{"formula": "MgTi3O6", "sg": "R-3", "xc": "r2SCAN+U", "volume [Å³/atom]": 11}
{"formula": "CuGa₂AsSe₂", "sg": "I4̄m2", "xc": "r2SCAN+rVV10", "volume [Å³/atom]": 22}
{"formula": "GdFe2", "sg": "Fd-3m", "xc": "DFT (PBEsol)", "volume [Å³/atom]": 15}
{"formula": "Tl₃AlF₆", "sg": "R3̄", "xc": "r2SCAN meta-GGA", "volume [Å³/atom]": 17}
{"formula": "Sc₅SbTe₅", "sg": "C2/m", "xc": "r2SCAN meta-GGA", "volume [Å³/atom]": 27}
{"formula": "Ca₃CoRhO₆", "sg": "R3̄c", "xc": "r2SCAN meta-GGA", "volume [Å³/atom]": 12}
{"formula": "KNaLaNbO₅", "sg": "P4/nmm", "xc": "r2SCAN meta-GGA", "volume [Å³/atom]": 15, "experimental value": "volume 15.55 Å³/atom (diffraction)"}
{"formula": "perovskite TlCrO₃", "xc": "r2SCAN meta-GGA", "volume [Å³/atom]": 11}
{"formula": "Ni3PdSi4", "sg": "P21/m", "xc": "r2SCAN meta-GGA", "volume [Å³/atom]": 13}
{"formula": "rhombohedral BiAlO3", "sg": "R3c", "xc": "r2SCAN+rVV10", "volume [Å³/atom]": 11}
{"formula": "Y₂GaSn", "sg": "P2₁/m", "xc": "r2SCAN meta-GGA", "volume [Å³/atom]": 26}
{"formula": "perovskite-type CdVO₃", "xc": "r2SCAN meta-GGA", "volume [Å³/atom]": 11}